Computed values

1. HfZrO₄ (HZO) (space group P-4m2, no. 115), -1.5% (001) biaxial strain: DFT-PBE εs 59.9; vs expt.: Hf0.5Zr0.5O2 (orthorhombic Pca2_1 (ferroelectric), Pca21): static permittivity 32 (film, 10 nm, 300 K, capacitance-electric field measurement)
2. MnCl₂ (manganese chloride) (space group C2/m, no. 12), +4.5% [010]/[100] shear strain: rev-vdW-DF2 largest single-site spin moment (m_max) 4.400 μ_B, total energy per atom referenced to zero strain 2.718 meV atom⁻¹, tangential stress 0.870 GPa
3. Cd₆S₅Se (space group P3m1, no. 156): DFT-PBEsol mean atomic volume 25.4 Å3/atom
4. trigonal Te (space group P3221): PET-OMat-S+D3(BJ) (machine-learned potential) mean atomic volume 32.7 Å3/atom; vs expt.: volume 33.77 Å³/atom (diffraction)
5. CdGeCl6, sheet, on the lattice of CdSiCl6: HSE06+D3(BJ) valence band maximum below the vacuum level 8.73 eV
6. Sn₄Ge₂Se₃Te₃ (space group P2/m, no. 10), pressurized to 4 GPa: DFT-HSE06 calculated electronic band gap 0.00 eV
7. MnPtCuNi₅ (space group Pmmm, no. 47): DFT (LDA) (remark: doubtful: it includes the strain energy of another functional's geometry) ΔHf 0.02 eV per atom
8. BaPbSn2O6 (space group Amm2), +0.8% biaxial strain in the (001) plane: HSE06@PBE calculated electronic band gap 2.13 eV